| Formula | Space group | System | Theory | Remark | Result | experimental value |
|---|---|---|---|---|---|---|
| β-lithium orthophosphate | - | - | rSCAN | - | electron effective mass 0.60 electron masses | - |
| C6 Si5 Ta1 | Pm | - | MACE-MPA-0 (machine-learned potential) | - | lowest optical phonon at the zone centre (negative if imaginary) 114.8 cm⁻¹ | - |
| S1 Se3 Te2 Zn6 | P3m1 | at 1.5 GPa | optB88-vdW | - | volume 24 Å³ per atom | - |
| sodium aluminum molybdate | P2 | - | PBE | without LO-TO splitting | highest zone-center phonon 869 cm⁻¹ | - |
| Al1 F12 Ga1 Na6 | R-3m | - | PET-MAD-S 1.6 (machine-learned potential) | - | lowest optical phonon at the zone centre (negative if imaginary) -135.9 cm⁻¹ | - |
| Br3 Cs2 I3 Sn2 | Pmmm | - | HSE06 | - | calculated band gap 0.9 eV | Br3 Cs2 I3 Sn2 (alloy, Pm-3m): band gap = 1.56 eV (diffuse reflectance) |
| Hf2 O8 Si1 Sn1 | I-4m2 | biaxially strained by -1.5% in the (110) plane | PBEsol | - | energy relative to the unstrained cell 5.185 meV/atom; mean in-plane stress, positive in tension -4.560 GPa | - |
| Re2SeTe3 | P3m1 | - | LDA (VWN) | doubtful | magnetic moment 0.0 μB per atom | - |
| NbW3S8 | Pmm2 | - | PBE | - | calculated band gap 0.0 eV | - |
| Hg6 S5 Se1 | P-4m2 | - | PBEsol | - | volume 26 Å³ per atom | - |
| Au1 Cs1 Se1 | Cmcm | biaxially strained by +1.5% in the (001) plane | PBEsol | - | electron effective mass 0.35 electron masses | - |
| Cs2AlGaS4 | C2 | +2.4% biaxial strain in the (001) plane | PBEsol | - | volume 31 Å³ per atom | - |
| gadolinium(III) oxide | P6/mmm | - | SevenNet-l3i5 (machine-learned potential) | - | energy relative to the P-3m1 structure 169.5 meV/atom | - |
| InAlSb2 | Pmn21 | +1.5% biaxial strain in the (100) plane, other dimensions held | PBEsol | - | lowest optical phonon at the zone centre (negative if imaginary) 31.23 cm⁻¹ | - |
| rock-salt rubidium fluoride | - | biaxially strained by -2% in the (110) plane | RPBE+D3 | - | lowest optical phonon at the zone centre (negative if imaginary) 135.2 cm⁻¹ | - |
| Cu6 Pt1 | R-3m | biaxially strained by -1% in the (0001) plane | r2SCAN | - | lattice constant a 2.590 Å; lattice constant c 43.84 Å; density 11.27 g/cm³; mean distance to the nearest neighbour 2.528 Å; shortest distance from Pt to its first shell of neighbours 2.590 Å; longest distance from Pt to its first shell of neighbours 2.685 Å | - |